filled skutterudite SrOs4Sb12: calculated and measured properties

Band gap. Calculations give 0.00 eV with DFT (r2SCAN), 0.00 eV with r2SCAN+D3(BJ) and 0.00 eV with DFT (PBE). In the lab it is 0 eV (filled skutterudite, a metal, no gap).

Lattice constant a. Calculations give 9.447 Å with DFT (PBE). In the lab it is 9.331 Å (powder, X-ray diffraction).